At the PET-MAD-S 1.6 (machine-learned potential) level, orthorhombic HfNbSi₄ (Amm2) (remark: without LO-TO splitting) shows a top zone-centre optical mode of 450 1/cm.
According to GGA-PBEsol, rhombohedral RbBiF₄ (R3̄m) (constrained to the KBiF₄ lattice) (remark: without LO-TO splitting) has a top zone-centre optical mode of 450 1/cm.
According to LDA, layered α-LiAlO₂ (-0.5% (112̄0) biaxial strain) (remark: without LO-TO splitting) has a top zone-centre optical mode of 730 1/cm.
At the MACE-MPA-0 (machine-learned potential) level, hexagonal K₆CTe (P6̄m2) (remark: without LO-TO splitting) shows a top zone-centre optical mode of 138 1/cm.
According to GGA-PBE, Mg3SeTe2 (P3m1) (remark: without LO-TO splitting) has a top zone-centre optical mode of 292 1/cm.
Experiment gives NaI (Fm-3m) a highest zone-centre phonon of 115 cm⁻¹ (film, far-infrared transmission). At the GGA-PBEsol level, rock-salt NaI (+2.4% (001) biaxial strain, out-of-plane dimension fixed) (remark: without LO-TO splitting) shows a top zone-centre optical mode of 121 1/cm.
According to GFN1-xTB (tight binding), trigonal TaW₃S₄Se₄ (P3m1) (remark: without LO-TO splitting) has a top zone-centre optical mode of 422 1/cm.
According to GGA-PBEsol, orthorhombic Ga₂AlAs₃ (Imm2) (+1.6% (001) biaxial strain) (remark: without LO-TO splitting) has a top zone-centre optical mode of 346 1/cm.
According to SevenNet-0 (machine-learned potential), cubic Ni₃Si (Pm3̄m) (constrained to the Ni₃Ge lattice) (remark: without LO-TO splitting) has a top zone-centre optical mode of 245 1/cm.
According to PET-MAD-S 1.6+D3(BJ) (machine-learned potential), hexagonal AlBNAs (P6̄m2) (remark: without LO-TO splitting) has a top zone-centre optical mode of 959 1/cm.
At the PET-OMat-S (machine-learned potential) level, monoclinic PtPd₃GeSi₃ (Pm) (remark: without LO-TO splitting) shows a top zone-centre optical mode of 359 1/cm.
At the r²SCAN level, CsCl-type AlNi (remark: without LO-TO splitting) shows a top zone-centre optical mode of 311 1/cm.